At the r2SCAN level, ordered Zr0.8Ti0.2N (space group R-3m) shows a bulk modulus K of 265 GPa. According to r2SCAN+U+rVV10, CoMoTeO6 (space group P21212) has a cell volume per atom of 12.8 Å^3/atom. Experimentally, it has a volume of 13.04 Å³/atom (298 K, diffraction). At the r2SCAN, for the best-conducting or the mean polarisation level, ScTiN (space group Pmc21) (remark: above a zero of ε1 at 0.23 eV that is too damped to count) shows a ħω_p of the lowest plasmon (most conductive polarisation or polarisation average) of 14.53 eV. According to r2SCAN+U, ordered scheelite-type Bi3FeMo2O12(111) surface has a γ_surf of 0.56 J/m^2. At the r2SCAN level, HfTa3N6(10-2) surface (space group P2_1/m) shows a WF of 3.64 eV. At the HSE06 level, Li2MnV(PO4)2 (space group P2_1/m) shows a calculated band gap of 3.77 eV. At the r2SCAN level, PtSi2 (space group Pnnm) shows a cell volume per atom of 16.0 Å^3/atom. According to HSE06 with spin-orbit coupling where it matters, over all directions, chalcopyrite AgGaS2 (carriers: electrons) has an electron effective mass m* of 0.20 m0. At the Boltzmann equation in the hybrid HSE06 level, Ba3Cu2O5 (space group Immm) shows a κC/(κP + κC) at 300 K (phonon BTE, HSE06) of 8.06 % and a mode-averaged phonon linewidth normalized by frequency at 300 K with the HSE06 hybrid functional of 3.5 %. According to r2SCAN, Zr5Al3 (space group I4/mcm) has a cell volume per atom of 20.7 Å^3/atom. At the Eliashberg theory (on r2SCAN's linear response, with PBEsol's spin-orbit correction) level, Zr3TlN (space group Cmcm) shows a Sommerfeld coefficient γ (r2SCAN, SOC-corrected where applicable) of 8.13 mJ/(mol K²), a r2SCAN superconducting critical temperature from the anisotropic Eliashberg equations with any spin–orbit coupling (SOC) correction applied of 0.3 K, an electron-phonon coupling constant λ of 0.40, a superconducting critical temperature Tc from the isotropic Eliashberg equations of 0.3 K, a r2SCAN London penetration depth λL in the clean limit, including any SOC correction of 69 nm and a r2SCAN superconducting coherence length in the clean limit, including any spin-orbit correction of 1314 nm. At the r2SCAN level, ScCu2 (space group P6/mmm) shows a magnetic moment of 0.00 μ_B/atom. According to a model fitted to full electron-phonon transport (PBEsol, on bands fitted to HSE06's, with spin-orbit coupling), Ag2S3 (space group Fdd2) has a highest direction-averaged electron power factor (PF), modelled by a fit to full matrix elements of 5.7 μW/(cm K²). According to r2SCANh, CaGeO3 garnet has a calculated band gap of 4.44 eV. At the r2SCANh level, Pb3O4 (space group P4_2/mbc) shows an ion-clamped dielectric constant of 4.94, a lowest optical phonon frequency at Γ of 35 cm-1 and a wavenumber of the highest vibrational mode at the Brillouin zone center with TO–LO splitting of 575 cm-1. At the r2SCAN level, Y4Ge2N(001) surface (space group I4/mmm) shows a γ_surf of 0.87 J/m^2. According to r2SCAN+rVV10, Cu2MgSiSeS3 (space group Pmn2_1) has a mass density of 3.83 g/cm³, an energy above the convex hull of competing phases of 19 meV atom⁻¹ and a crystal binding energy relative to isolated atoms of 4.14 eV per atom. At the r2SCAN+rVV10 level, HoZnIn5 (space group P4/mmm) shows a G of 17 GPa and a Young's modulus E of 45 GPa. According to PBEsol+U, on the structure from r2SCAN, of the electrons alone, at long wavelengths, MgInCrS4 (space group Imma) has a birefringence of 0.148 and a refractive index n of 2.686. At the r2SCAN level, HfCoAl2 (space group Cmcm) shows a mass density of 7.93 g/cm³, an energy above the convex hull of competing phases of 20 meV atom⁻¹, a crystal binding energy relative to isolated atoms of 5.08 eV per atom and a D(EF) of 0.45 per eV per atom. At the HSE06 level, AlAs shows a frequency of the highest optical mode at Γ calculated with the HSE06 hybrid functional, neglecting LO–TO splitting of 361 cm-1, a dS/dΩ of the strongest Raman line within 150–450 cm⁻¹ (HSE06) of 537.0 10⁻⁹ per cm and steradian, a total Raman scattering efficiency in the 150–450 cm⁻¹ range (HSE06, LO modes excluded) of 537.0 10⁻⁹ per cm and steradian, an area of the dominant Raman band in the 150–450 cm⁻¹ window normalised to the whole-spectrum area, from the HSE06 hybrid functional of 100 % and a HSE06 phonon frequency ω of the strongest Raman-active mode with 150 < ω < 450 cm⁻¹ of 361 cm-1. In the lab, it shows a highest zone-centre phonon of 363 cm⁻¹ (zinc blende, Raman). According to isotropic Eliashberg theory in r2SCAN, Nd2BC (space group C2/m) has a superconducting critical temperature Tc from the isotropic Eliashberg equations of 0.7 K. At the r2SCAN level, the (10-12) surface of BaCu2SnSe4 (space group P3121) shows an ionization energy of 5.05 eV. According to r2SCAN, post-titanite CaGe2O5 has a r2SCAN-BTE κl ∥ a at 300 K of 7.74 W/m·K, a lattice thermal conductivity along the b axis at 300 K (BTE, r2SCAN) of 11.56 W/m·K, a c-axis lattice thermal conductivity at 300 K from the Boltzmann transport equation with r2SCAN of 11.97 W/m·K, a mean free path above which phonons carry half of the heat at 300 K (Boltzmann transport, r²SCAN) of 63.3 nm, a r2SCAN-BTE orientationally averaged lattice thermal conductivity at 300 K in the isotopically pure limit of 10.59 W/m·K and a four-phonon scattering rate of heat-carrying phonons normalized to their total rate at 300 K (Boltzmann equation, r2SCAN functional) of 3.2 %.